formula	space group	system	method	remark	result	experiment
GaN	-	Pt$_{\mathrm{Ga}}$, 1 of 18 replaced	DD-RSH-CAM	-	calculated largest energy gap near the Fermi level 2.664 eV; calculated energy separation between the highest filled and lowest empty states 2.664 eV; total magnetic moment per cell 3 Bohr magnetons; maximum local spin moment 1.324 Bohr magnetons	undoped GaN (P63mc): band gap = 3.4 eV (bulk)
ordered Ba$_{0.5}$Sr$_{0.5}$CuSF	P4mm	V$_{\mathrm{F}}^{0}$, cell size N$_{atoms}$ = 32	HSE06	-	calculated largest energy gap near the Fermi level 1.320 eV; calculated energy separation between the highest filled and lowest empty states 0.827 eV; maximum local spin moment 0.041 Bohr magnetons	-
ordered AlAs$_{0.6}$Sb$_{0.4}$	Cm	Te$_{\mathrm{Sb}}$, 1 of 6 replaced	WC	-	calculated largest energy gap near the Fermi level 0.808 eV; calculated energy separation between the highest filled and lowest empty states 0.000 eV	-
InGaAlAs$_{3}$	P3m1	V$_{\mathrm{As}}^{0}$ (next to 3 Al and 1 In), cell size N$_{atoms}$ = 24	M06-2X	doubtful	calculated largest energy gap near the Fermi level 0.513 eV; calculated energy separation between the highest filled and lowest empty states 0.000 eV; total magnetic moment per cell 0.500 Bohr magnetons; maximum local spin moment 0.047 Bohr magnetons	-
ordered Ga$_{0.75}$Al$_{0.25}$P$_{0.5}$As$_{0.5}$	Amm2	Sb$_{\mathrm{As}}$, 1 of 8 replaced	HSE06	-	calculated largest energy gap near the Fermi level 1.764 eV; calculated energy separation between the highest filled and lowest empty states 1.764 eV	-
Mg$_{2}$Pb$_{5}$S$_{7}$	C2/m	S$_{\mathrm{Pb}}^{0}$ (site 2 of 3), cell size N$_{atoms}$ = 42	vdW-DF3-opt1	-	calculated largest energy gap near the Fermi level 0.445 eV; calculated energy separation between the highest filled and lowest empty states 0.000 eV	-
CaScAsO	Pmma	-	HISS	-	calculated largest energy gap near the Fermi level 0.824 eV; calculated energy separation between the highest filled and lowest empty states 0.824 eV	-
SrZnC2N4	P21/m	O substituting for N (site 2 of 3), 1 in 16	LDA	doubtful	calculated largest energy gap near the Fermi level 1.309 eV	-
Na$_{2}$PbCdCl$_{6}$	R3	Ag$_{\mathrm{Na}}$ (site 1 of 2), 1 of 8 replaced	HSE06	-	calculated largest energy gap near the Fermi level 4.425 eV; calculated energy separation between the highest filled and lowest empty states 4.425 eV	-
Fr$_{2}$Na$_{3}$I$_{5}$	C2/m	Ag$_{\mathrm{Na}}$ (6-fold site), 1 of 9 replaced	PBE0	-	calculated largest energy gap near the Fermi level 4.445 eV; calculated energy separation between the highest filled and lowest empty states 4.445 eV	-
Ca2Bi2Se5	P-3m1	-	HSE06+D3(BJ)	-	calculated largest energy gap near the Fermi level 1.464 eV; calculated energy separation between the highest filled and lowest empty states 1.464 eV	-
Sr$_{2}$SnO$_{4}$	P4$_{2}$/ncm	-	PBEsol+U	-	calculated largest energy gap near the Fermi level 2.795 eV; calculated energy separation between the highest filled and lowest empty states 2.795 eV	Sr2SnO4 (Cmce): optical gap = 4.6 eV (roughly, at an unstated temperature, by optical absorption)
Pb3SnTe4	Cmmm	neutral Te vacancy (next to 5 Pb and 1 Sn), 32-atom cell	HSE06	-	calculated largest energy gap near the Fermi level 0.459 eV; calculated energy separation between the highest filled and lowest empty states 0.459 eV	-
YInSe2	R-3m	neutral Se vacancy, 28-atom cell	HSE06	-	calculated largest energy gap near the Fermi level 1.058 eV; calculated energy separation between the highest filled and lowest empty states 1.058 eV	-
HfTi$_{2}$VO$_{8}$	Cm	N$_{\mathrm{O}}$ (site 2 of 8), 1 of 32 replaced	r²SCANh	-	calculated largest energy gap near the Fermi level 0.389 eV; calculated energy separation between the highest filled and lowest empty states 0.000 eV; total magnetic moment per cell 3 Bohr magnetons; maximum local spin moment 0.775 Bohr magnetons	-
CaY$_{2}$Se$_{4}$	P2/m	Bi$_{\mathrm{Se}}$ (4-fold site), 1 of 16 replaced	GW (G₀W₀@r²SCAN)	doubtful	calculated largest energy gap near the Fermi level 0.976 eV; calculated energy separation between the highest filled and lowest empty states 0.976 eV	-
ordered Ga$_{0.625}$Al$_{0.375}$P$_{0.375}$As$_{0.625}$	P3m1	-	PBEsol	-	calculated largest energy gap near the Fermi level 0.860 eV; calculated energy separation between the highest filled and lowest empty states 0.860 eV	-
MnBi$_{2}$Te$_{4}$	P$\bar{1}$	-	optPBE-vdW	not the ground state	calculated largest energy gap near the Fermi level 0.307 eV; calculated energy separation between the highest filled and lowest empty states 0.307 eV	MnBi2Te4 (R-3m): band gap = 0.17 eV (single crystal, 30 K, infrared interband onset)
MgHgI2	P63/mmc	neutral Hg vacancy, 32-atom cell	DSH	-	calculated largest energy gap near the Fermi level 4.552 eV; calculated energy separation between the highest filled and lowest empty states 4.552 eV	-
AlN	-	Nb$_{\mathrm{Al}}$, 1 of 24 replaced	HSE06	-	calculated largest energy gap near the Fermi level 2.952 eV; calculated energy separation between the highest filled and lowest empty states 2.264 eV; total magnetic moment per cell 2 Bohr magnetons	undoped AlN (wurtzite, P63mc): band gap = 6.02 eV (298 K)
CdZn$_{6}$O$_{7}$	Imm2	Cu$_{\mathrm{Zn}}$ (site 3 of 3), 1 of 12 replaced	HSE06	-	calculated largest energy gap near the Fermi level 1.886 eV; calculated energy separation between the highest filled and lowest empty states 1.886 eV; total magnetic moment per cell 1 Bohr magnetons; maximum local spin moment 0.760 Bohr magnetons	-
BaCuAs	P213	Ca substituting for Ba, 1 in 16	PBEsol	-	calculated largest energy gap near the Fermi level 0.656 eV; calculated energy separation between the highest filled and lowest empty states 0.656 eV	-
alpha-AgAlO$_{2}$	-	Ru$_{\mathrm{Ag}}$, 1 of 7 replaced	HISS	doubtful: the cell isn't fully relaxed	calculated largest energy gap near the Fermi level 1.490 eV; calculated energy separation between the highest filled and lowest empty states 1.490 eV; total magnetic moment per cell 3 Bohr magnetons; maximum local spin moment 1.817 Bohr magnetons	undoped AgAlO2 (R-3m): optical gap = 3.6 eV (powder, diffuse reflectance)
chalcopyrite ZnGeP$_{2}$	I$\bar{4}$2d	-	HSE06	-	calculated largest energy gap near the Fermi level 1.932 eV; calculated energy separation between the highest filled and lowest empty states 1.932 eV	band gap = 2.2 eV (chalcopyrite, 298 K)
chalcopyrite CdSnP$_{2}$	I$\bar{4}$2d	Se$_{\mathrm{Sn}}$, 1 of 8 replaced	r²SCAN+D3(BJ)-ATM+SOC	-	calculated largest energy gap near the Fermi level 0.514 eV; calculated energy separation between the highest filled and lowest empty states 0.514 eV	undoped CdSnP2 (chalcopyrite, I-42d): band gap = 1.17 eV (direct, lowest interband transition A)
cubic double perovskite Sr$_{2}$AlNbO$_{6}$	-	Ru$_{\mathrm{Nb}}$, 1 of 4 replaced	HSE06	doubtful	calculated largest energy gap near the Fermi level 2.685 eV	-
K$_{4}$Ru$_{2}$OCl$_{10}$	I4/mmm	-	HSE06	-	calculated largest energy gap near the Fermi level 1.744 eV; calculated energy separation between the highest filled and lowest empty states 1.744 eV	-
RbAgSe$_{3}$	C2/c	-	HSEsol	-	calculated largest energy gap near the Fermi level 1.200 eV; calculated energy separation between the highest filled and lowest empty states 1.200 eV	-
rock-salt CaO	Fm-3m	-	TASK	-	calculated largest energy gap near the Fermi level 5.258 eV; calculated energy separation between the highest filled and lowest empty states 5.258 eV	band gap = 7.09 eV (rock-salt)
FrNa2P	Pmmn	C substituting for P, 1 in 8	HISS	doubtful: the moment doesn't fit the electron count, so bands are partly filled on this k-mesh	calculated largest energy gap near the Fermi level 0.500 eV; calculated energy separation between the highest filled and lowest empty states 0.000 eV; total magnetic moment per cell 1.25 Bohr magnetons; maximum local spin moment 1.008 Bohr magnetons	-
LiBa$_{4}$Ta$_{3}$O$_{12}$	Im$\bar{3}$m	V$_{\mathrm{O}}^{0}$ (6-fold site), cell size N$_{atoms}$ = 40	r2SCAN	-	calculated largest energy gap near the Fermi level 1.849 eV; calculated energy separation between the highest filled and lowest empty states 0.562 eV	-
ZrVO$_{4}$F	C2/m	-	r²SCAN+rVV10	-	calculated largest energy gap near the Fermi level 3.063 eV; calculated energy separation between the highest filled and lowest empty states 3.063 eV	-